Calculated properties

MACE-MPA-0 (machine-learned potential) predicts that Br substituting for Se (next to 1 Hg and 3 Mg) in HgMgSe2 (P63mc) (1 in 16) has an energy of substitution of -0.29 eV.
PBE+D3 gives In6Sb2AsP3 (P31m) a calculated bandgap of 0.00 eV.
PBE+D4 gives the (001) surface of Li4NH (I4_1/a) (t_film = 9.8 Å) a surface energy γ of 0.91 J/m².
PET-OMat-S (machine-learned potential) predicts that BaCa2Sb2 (P-3m1) has an atomic volume of 39.6 Å3/atom.
PBE+D3 predicts that ZnCdSe2O6 (P2_1/c) has a hole effective mass mh* harmonically averaged over directions of 2.401 m0.
HSE06@PBE predicts that the (001) surface of KSbS2 (C2/c) (t_film = 11.9 Å) has an IP of 5.24 eV.
Experiment gives BiSeI (Pnma) a band gap of 1.3 eV (experimental value quoted from Springer Materials). DFT-LDA gives BiSeI (Pnma) a calculated max. energy gap near EF of 1.453 eV and a calculated energy gap between occupied and unoccupied states of 1.453 eV.
SevenNet-l3i5 (machine-learned potential) gives Lu3GaO6 (R-3) an incompressibility of 161 GPa.
PET-OMat-S+D3(BJ) (machine-learned potential) gives a freestanding sheet of LaNbN2Cl2 (R3m) (1L) a ΔHf of -1.56 eV atom⁻¹.
DFT (PBE) gives the (100) surface of Mg3Zn2O5 (C2/m) (t_film = 13.1 Å) a mean nearest-neighbor separation of 2.032 angstrom, a film thickness measured between the outermost atomic centers of 12.20 angstrom and a shortest nearest-neighbor distance of 1.877 angstrom.
r2SCAN+rVV10 gives neutral interstitial H (H_{i}) in face-centered cubic Pd (27-atom supercell, referenced to the pure elements) (remark: doubtful: it includes the strain energy of another functional's geometry) a formation energy E_f of -0.08 eV.
GFN1-xTB (tight binding) gives NbSSe (P-6m2) a DOS near EF (about ±0.4 eV) of 1.069 states/eV per atom.
DFT (PBEsol) predicts that Zr substituting for Sc in ScHf5 (P-62m) (1 in 6) has a DOS near EF (about ±0.4 eV) of 0.837 states/eV per atom.
DFT (PBE) predicts that the (100) surface of rutile GeO2 (t_film = 15.6 Å) has a surface energy γ of 0.80 J/m².
PBE+D3(BJ) gives the (001) surface of LaLuO3 (Pnma) (t_film = 5.8 Å) an electron affinity (EA) of 1.82 eV.
PBE+D3(BJ) gives a freestanding sheet of CoNiO4 (P2/m) (1L) an electron work function of 7.66 eV.
SevenNet-0 (machine-learned potential) predicts that the (11-20) surface of HgCd2ZnO4 (P3m1) (t_film = 6.9 Å) has a surface energy γ of 0.43 J/m².
Experiment gives Cs2AgInCl6 (Fm-3m) a volume of 28.68 Å³/atom (213 K, diffraction). r2SCAN meta-GGA gives Cs2AgInCl6 double perovskite an atomic volume of 29.0 Å3/atom.
HSE06@PBE gives a freestanding sheet of AsPTe3 (C2/m) (thickness of 3 layers) an electron affinity (EA) of 4.02 eV.
MACE-MPA-0 (machine-learned potential) gives HfZr2NbO8 (Cmm2) an atomic volume of 12.9 Å3/atom.
r2SCAN meta-GGA predicts that a neutral Ga interstitial (Ga_{i}) in monoclinic Ga2Se3 (30-atom simulation cell, Se-rich chemical potentials) has a formation energy E_f of 3.98 eV.
MACE-MPA-0 (machine-learned potential) gives D03 Fe3Ga a ΔHf of -0.11 eV atom⁻¹.
DFT (PBE) gives a neutral Al vacancy (site 2 of 4) in Cu3Al5 (Pmm2) (32-atom cell, Cu-rich) a formation energy E_f of 0.24 eV.
DFT (PBE) predicts that the (11-20) surface of Cd2PI (R3m) (6.5 Å film) has an electron affinity (EA) of 3.74 eV.